DFT results

DFT (PBE) run on TiHfCN [R3m], +3.6% [0001] uniaxial strain, lateral dimensions fixed finished: electronic density of states near the Fermi level (within about 0.2 eV) = 0.325 states/eV per atom, mean carrier speed at the Fermi energy = 6.166 10⁵ m/s, strain energy per atom = 20.37 meV per atom, axial stress under uniaxial loading (tensile positive) = 16.26 GPa
PBE+rVV10L run on TaSnS₃Se [P3m1] finished: electronic density of states near the Fermi level (within about 0.2 eV) = 0.449 states/eV per atom
RPBE run on Cs₂TlNiF₆ [Fm3̄m] finished: electronic density of states near the Fermi level (within about 0.2 eV) = 0.367 states/eV per atom, spin polarisation in the vicinity of the Fermi level = 58.40 %, max. atomic spin moment ms = 0.968 μB
DFT (PBEsol) run on MnIrGa2 [P4/mmm], -0.5% uniaxial strain along [100] finished: electronic density of states near the Fermi level (within about 0.2 eV) = 0.383 states/eV per atom, mean carrier speed at the Fermi energy = 5.678 10⁵ m/s, spin polarisation in the vicinity of the Fermi level = -12.84 %, max. atomic spin moment ms = 2.390 μB, strain energy per atom = 0.224 meV per atom, axial stress under uniaxial loading (tensile positive) = -1.056 GPa
DFT (PBE) run on In₂CN [P4/mmm], keeping the Zr₂CN lattice finished: electronic density of states near the Fermi level (within about 0.2 eV) = 0.426 states/eV per atom, mean carrier speed at the Fermi energy = 5.391 10⁵ m/s
DFT (PBEsol) run on InGaSbBi [R3m], +1.5% (101̄0) biaxial strain finished: electronic density of states near the Fermi level (within about 0.2 eV) = 0.111 states/eV per atom, strain energy per atom = 3.047 meV per atom, avg. in-plane stress (+ = tension) = 1.012 GPa
DFT (PBEsol) run on Hf2Zr2TiN5 [Immm], -3% biaxial strain in the (010) plane, other dimensions held finished: electronic density of states near the Fermi level (within about 0.2 eV) = 0.302 states/eV per atom, strain energy per atom = 49.87 meV per atom, avg. in-plane stress (+ = tension) = -25.70 GPa
DFT (PBEsol) run on CoCu [Cmmm], at 10 GPa finished: electronic density of states near the Fermi level (within about 0.2 eV) = 0.959 states/eV per atom, mean carrier speed at the Fermi energy = 3.348 10⁵ m/s, spin polarisation in the vicinity of the Fermi level = -66.28 %, max. atomic spin moment ms = 1.643 μB
PBE+D3(BJ) run on SbAlSeTe2 [R3m] (remark: doubtful) finished: electronic density of states near the Fermi level (within about 0.2 eV) = 0.040 states/eV per atom
vdW-DF-cx run on CoPt [Pm3̄m] finished: electronic density of states near the Fermi level (within about 0.2 eV) = 1.763 states/eV per atom, spin polarisation in the vicinity of the Fermi level = -78.67 %, max. atomic spin moment ms = 1.851 μB; vs observed: CoPt (CuAuI type, P4/mmm): ordered moment 1.6 μB (for Co, ordered)
r2SCAN meta-GGA run on NbSSe [P6₃mc] finished: electronic density of states near the Fermi level (within about 0.2 eV) = 0.880 states/eV per atom
RPBE run on PtPdSi₂ [Pmc2₁], -1% (001) biaxial strain (remark: doubtful: the k-mesh, or the interpolation on it, may be too coarse) finished: electronic density of states near the Fermi level (within about 0.2 eV) = 0.254 states/eV per atom
DFT-LDA run on TiMoN₂ [P6₃/mmc] finished: electronic density of states near the Fermi level (within about 0.2 eV) = 0.393 states/eV per atom
DFT (PBE) run on Ta₂TiC₃ [P3̄m1], -2.25% (112̄0) biaxial strain, out-of-plane dimension fixed (remark: doubtful: the average over energy may be far from the value at the Fermi level itself, and can even change the other way) finished: electronic density of states near the Fermi level (within about 0.2 eV) = 0.311 states/eV per atom
DFT (PBE) run on Nb₃V₂N₅ [R3̄m], under an applied pressure of 2 GPa finished: electronic density of states near the Fermi level (within about 0.2 eV) = 0.637 states/eV per atom
r2SCAN+rVV10 run on ordered Sn₀.₂₅Si₀.₇₅ [Pmma], uniaxially strained by +4.5% along [010] (remark: doubtful: the k-mesh, or the interpolation on it, may be too coarse) finished: electronic density of states near the Fermi level (within about 0.2 eV) = 0.146 states/eV per atom
DFT (PBEsol) run on Cu₄CoNiSn₂ [Amm2] finished: electronic density of states near the Fermi level (within about 0.2 eV) = 0.580 states/eV per atom
LAK run on CaZrPd₄P₄ [C2/m], -0.5% (100) biaxial strain finished: electronic density of states near the Fermi level (within about 0.2 eV) = 0.301 states/eV per atom
optB88-vdW run on ordered Sn₀.₃₇₅Si₀.₁₂₅Ge₀.₅ [P4̄3m] finished: electronic density of states near the Fermi level (within about 0.2 eV) = 0.016 states/eV per atom
r2SCAN meta-GGA run on TiCoSi [P-62m] finished: electronic density of states near the Fermi level (within about 0.2 eV) = 0.647 states/eV per atom
r2SCAN+rVV10 run on CoBN2 [P-6m2] finished: electronic density of states near the Fermi level (within about 0.2 eV) = 0.371 states/eV per atom, mean carrier speed at the Fermi energy = 5.802 10⁵ m/s
DFT (PBEsol) run on Mn₃GaN [Pm3̄m] finished: electronic density of states near the Fermi level (within about 0.2 eV) = 0.668 states/eV per atom, spin polarisation in the vicinity of the Fermi level = -28.30 %, max. atomic spin moment ms = 0.986 μB; vs observed: ordered moment 2.34 μB (cubic, for Mn, 4.2 K)
DFT (PBE) run on PdCoSi₄ [R3̄m] finished: electronic density of states near the Fermi level (within about 0.2 eV) = 0.189 states/eV per atom
DFT (PBEsol) run on FeCoPd₂B₂ [Fmm2] finished: electronic density of states near the Fermi level (within about 0.2 eV) = 0.828 states/eV per atom, spin polarisation in the vicinity of the Fermi level = -46.61 %, max. atomic spin moment ms = 2.276 μB
LDA (VWN) run on MnFe3 [P4/mmm] finished: electronic density of states near the Fermi level (within about 0.2 eV) = 1.118 states/eV per atom, mean carrier speed at the Fermi energy = 2.379 10⁵ m/s, spin polarisation in the vicinity of the Fermi level = 40.80 %, max. atomic spin moment ms = 2.254 μB
LDA (VWN) run on Ta₂N [P6₃/mmc] finished: electronic density of states near the Fermi level (within about 0.2 eV) = 0.510 states/eV per atom
DFT-LDA run on GaSe [P6₃/mmc] finished: electronic density of states near the Fermi level (within about 0.2 eV) = 0.277 states/eV per atom
DFT (PBEsol) run on Pd₂Si [P6₃/mmc] finished: electronic density of states near the Fermi level (within about 0.2 eV) = 0.441 states/eV per atom
DFT-LDA run on RuPdNi₂Ge₄ [Pm] finished: electronic density of states near the Fermi level (within about 0.2 eV) = 0.362 states/eV per atom
DFT (PBEsol) run on SiPb [I4̄m2] finished: electronic density of states near the Fermi level (within about 0.2 eV) = 0.476 states/eV per atom, mean carrier speed at the Fermi energy = 12.13 10⁵ m/s
DFT (PBEsol) run on CaCu5-type LaCo₅, +0.8% (112̄0) biaxial strain finished: electronic density of states near the Fermi level (within about 0.2 eV) = 1.568 states/eV per atom, spin polarisation in the vicinity of the Fermi level = -79.80 %, max. atomic spin moment ms = 1.452 μB, strain energy per atom = 0.617 meV per atom, avg. in-plane stress (+ = tension) = 1.200 GPa; vs observed: unstrained LaCo5 (P6/mmm): ordered moment 1.76 μB (for Co, 293 K, time-of-flight neutron powder diffraction)
DFT (PBEsol) run on Ag₂NiAl [P3m1], under an applied pressure of 2.5 GPa finished: electronic density of states near the Fermi level (within about 0.2 eV) = 0.491 states/eV per atom